Computed values

wurtzite MgSe in #186, -2.25% strain applied along the [11-20] axis by MN15 => calculated direct band gap 4.721 eV, ΔE vs. the undeformed cell 1.926 meV atom⁻¹, stress along the uniaxial loading direction (positive for tension) -1.040 GPa; vs expt.: unstrained MgSe (zinc blende, F-43m): band gap 4.05 eV (300 K)
bixbyite-type Fe2O3 by r²SCAN => largest atomic spin magnetic moment 4.118 μB; vs expt.: ordered moment 3.65 μB (for Fe, 10 K, neutron powder diffraction)
Al2Ni3PdHf2 in #156, -1% strain applied along the [11-20] axis by PBEsol+DMFT => long-time d-shell moment in the paramagnet (maximum over sites) 0.052 μB, largest instantaneous d-electron local moment 1.019 μB, ratio of the quasiparticle effective mass to the band mass 1.080
C4H5NO4S in #2, (001) biaxial strain, ε = +3% by r2SCAN+rVV10 => ΔE vs. the undeformed cell 1.172 meV atom⁻¹, ⟨σ∥⟩ (tension positive) 0.608 GPa